Calculated properties

With SevenNet-0 (machine-learned potential), we obtain for ordered PbMg0.5Zn0.5S2 [Pmm2] a formation energy of -0.71 eV/atom. With DFT-PBEsol, we obtain for BaP2HfO6 [R-3m] (lattice parameters set to BaB2HfO6 values) (remark: doubtful: a control may not isolate what it is meant to, or may not be quite as described) a bulk modulus of 111 GPa. Calculations on CeCu2Sn2 [I4/mmm] with DFT-HSE06 (remark: doubtful: the cells may be in different spin or electronic states, so their differences needn't come from the stated change) yield a formation energy of -0.66 eV/atom. Calculations on TiAlO3 [R-3] with DFT-r2SCAN yield a volume of 9.5 Å³/atom. With DFT-PBEsol, we obtain for Ba2ZrSnO6 [P4/mmm] an elastic constant C33 of 308.4 GPa, an elastic constant C44 of 88.92 GPa, a Poisson's ratio (Hill average) of 0.245, a longitudinal speed of sound in a polycrystal of 6.531 km/s, a transverse speed of sound in a polycrystal of 3.794 km/s and an elastic Debye temperature of 515.9 K. Calculations on MoSiO2 [P3m1] (at 4 gigapascals) with PBEsol+DMFT yield a largest lasting moment of a d shell in the paramagnet of 0.072 μB, a largest instantaneous moment of a d shell of 1.617 μB and a mass enhancement of the quasiparticles of 1.093. With DFT (LDA), we obtain for carbon bisulfide [P4_2/mnm] (remark: without LO-TO splitting) a highest zone-center phonon of 1526 cm-1. Measurements on CS2 (Cmce) find a highest zone-centre phonon of 1530 cm⁻¹ (ATR infrared). Calculations on C2HI5 [Pnma] (at 1.5 gigapascals) with HSE06+D3(BJ) yield a calculated smallest direct gap of 2.056 eV and a hole mass (harmonic mean over directions) of 1.415 m_e. Calculations on ordered LaRhSi0.5Ge0.5N [Imma] (at 2.5 gigapascals) with DFT-PBEsol yield a density of states within about 0.4 eV of the Fermi level of 0.371 states/eV per atom. Calculations on MgCoGa [P4/nmm] with WC (remark: doubtful: it includes the strain energy of another functional's geometry) yield a formation energy of -0.20 eV/atom. With DFT-HSE06, we obtain for Cd2Ga2Sn3 [C2/c] (P-1 order with 75% unlike pairs) a calculated band gap of 0.00 eV. With MGGAC, we obtain for magnesium dicarbide [P4_2/mnm] ((001) biaxial strain, ε = +0.8%) an onset of strong absorption (10 per μm) of 5.300 eV, a reflectance at 589 nm of 11.95 %, a refractive index at 589 nm of 2.057, an extinction coefficient at 589 nm of 0.000, a refractive index at 193 nm of 2.685 and an extinction coefficient at 193 nm of 0.858. Calculations on TiCoPtAl [F-43m] with DFT-PBEsol yield a formation energy of -0.77 eV/atom. With DFT-r2SCAN, we obtain for Au3Cd [I4/mmm] (+1% strain applied along the [110] axis) a mean transverse strain of -0.410 %. With rev-vdW-DF2, we obtain for ordered GaTe0.5Se0.5 [P6_3mc] ((0001) biaxial strain, ε = -1.6%) a volume of 27.3 Å³/atom. With SOGGA, we obtain for PbAgTeF [P4/nmm] a static dielectric constant of 55.3.